Calculated properties

[SevenNet-0 (machine-learned potential)] rhombohedral ordered Zn0.75Hg0.25Te in R3m: ΔEf = -0.41 eV per atom
[r2SCAN+D3(BJ)] monoclinic ordered WS0.5Se1.5 in C2/m, +3% biaxial strain in the (100) plane: lattice parameter along the a axis = 26.18 Å, lattice constant b = 3.364 Å, c = 5.822 Å, crystallographic density Dx = 8.444 g/cm^3, mean NN distance = 2.487 Å, shortest Se–neighbor distance in the first coordination shell = 2.545 Å
[PBE+rVV10L] SbVSe4, 2D sheet (remark: not the ground state): electron work function = 5.40 eV
[DFT (PBEsol)] beta-Ti3Au in Pm-3n, -0.8% biaxial strain in the (001) plane: lowest zone-center optical phonon frequency (negative if imaginary) = 107.3 cm⁻¹
[r2SCAN meta-GGA] monoclinic CeHf3Si4 in Pm, +1% uniaxial strain along [100]: elastic strain energy = 1.198 meV atom⁻¹, σ (uniaxial, tension positive) = 2.169 GPa
[EAM (force field)] monoclinic FeCo2Ni in P2/m (remark: without LO-TO splitting): highest phonon wavenumber at q = 0 (without LO–TO splitting) = 313 cm⁻¹
[Stillinger-Weber (force field)] tetragonal ordered Cd0.5Hg0.5Se0.5Te0.5 in I-4m2: lowest zone-center optical phonon frequency (negative if imaginary) = 45.51 cm⁻¹
[RPBE] trigonal HgSiCS in P3m1: V/N = 16.7 Å³/atom
[DFT (PBEsol)] orthorhombic Sr3ZrSn2O9 in Cmmm, +2% biaxial strain in the (010) plane, other dimensions held: calculated VBM–CBM gap = 2.15 eV
[DFT (PBEsol)] orthorhombic ordered WGe0.5Si1.5 in Amm2: lattice parameter along the a axis = 4.569 Å, lattice constant b = 4.569 Å, c = 7.910 Å, crystallographic density Dx = 10.55 g/cm^3, mean NN distance = 2.609 Å
[bond-order (force field)] orthorhombic ordered CdSe0.5Te0.5 in C222, C222 order: V/N = 30.6 Å³/atom
[DFT (PBE)] SrCa3Hg2Sn2 in P-4m2, +3% uniaxial strain along [001]: V/N = 30.2 Å³/atom
[DFT (PBE)] tetragonal GaPSe4 in I-4, -1.2% biaxial strain in the (001) plane: direction-averaged hole mass mh (harmonic mean) = 0.706 m₀, elastic strain energy = 0.500 meV atom⁻¹, mean biaxial stress (tension positive) = -0.199 GPa
[HSE06 hybrid DFT] Sn2S3Se, sheet, +3% uniaxial strain along a shortest lattice vector: EA = 5.21 eV
[PET-OMat-S (machine-learned potential)] orthorhombic ordered Zr0.5Hf0.5Si in Pmmm: V/N = 18.0 Å³/atom
[DFT (PBE)] CsCl-type TiCo: lattice parameter along the a axis = 2.981 Å, crystallographic density Dx = 6.695 g/cm^3, mean NN distance = 2.582 Å; vs experiment: a = 2.995 Å (CsCl type)
[SCAN] B1 tantalum carbide: average DOS within approximately ±0.2 eV of the Fermi level = 0.299 states/eV per atom, Fermi velocity averaged over the Fermi surface = 10.07 10⁵ m/s
[MACE-MPA-0 (machine-learned potential)] cubic MoNbCo4 in F-43m: isotropic aggregate VP = 5.655 km/s, vt (polycrystal) = 2.687 km/s, Debye temperature from elastic constants = 388.8 K
[DFT (PBEsol)] tetragonal Ni3Fe in I4/mmm: V/N = 10.6 Å³/atom; vs experiment: Ni3Fe (Pm-3m): volume = 11.14 Å³/atom (diffraction)
[r2SCAN+rVV10] Ni (nickel): incompressibility = 226 GPa; vs experiment: bulk modulus = 190 GPa (fcc)
[r2SCAN+rVV10] GeSc2Se4, 2D sheet, -0.75% biaxial strain in its plane: calculated VBM–CBM gap = 0.33 eV
[r2SCAN+rVV10] graphite (C) in P63/mmc, -1% biaxial strain in the (0001) plane: lowest zone-center optical phonon frequency (negative if imaginary) = 48.67 cm⁻¹
[DFT-LDA] monoclinic FeNiO2 in P2/m (remark: doubtful): average DOS within approximately ±0.4 eV of the Fermi level = 0.880 states/eV per atom
[SCAN] B2 MnPd in Pm-3m: average DOS within approximately ±0.4 eV of the Fermi level = 0.484 states/eV per atom
[HSE06@PBE] cubic CsRbPtCl6 in F-43m, at 1.5 GPa: calculated VBM–CBM gap = 3.18 eV
[r2SCAN meta-GGA] hexagonal SmTe (samarium monotelluride) in P63/mmc, started as NiAs type: calculated VBM–CBM gap = 0.00 eV; vs experiment: SmTe (Fm-3m): band gap = 0.63 eV
[DFT (PBEsol)] rhombohedral PbSnSe2 in R-3m: crystallographic density Dx = 7.379 g/cm^3, mean NN distance = 2.992 Å, lattice parameter along the a axis = 4.253 Å, c = 20.86 Å, average distance from the Se site to its 6 nearest neighbors = 3.009 Å
[GW (G0W0 from PBE)] fluorite-type barium chloride, -1.5% uniaxial strain along [001]: calculated lowest direct bandgap = 7.760 eV
[CHGNet 0.3.0 (machine-learned potential)] GeS (germanium monosulfide), 2D sheet: lowest zone-center optical phonon frequency (negative if imaginary) = 55.90 cm⁻¹
[DFT (PBEsol)] trigonal ordered Ge0.125Si0.875C in P3m1, -1.5% uniaxial strain along [0001]: calculated lowest direct bandgap = 3.230 eV
[HSE06@PBE] In3Ga5N8 in Pm: calculated lowest direct bandgap = 1.901 eV
[DFT (PBE)] tetragonal ordered Zr0.2Ti0.8N in I4/m: average DOS within approximately ±0.2 eV of the Fermi level = 0.430 states/eV per atom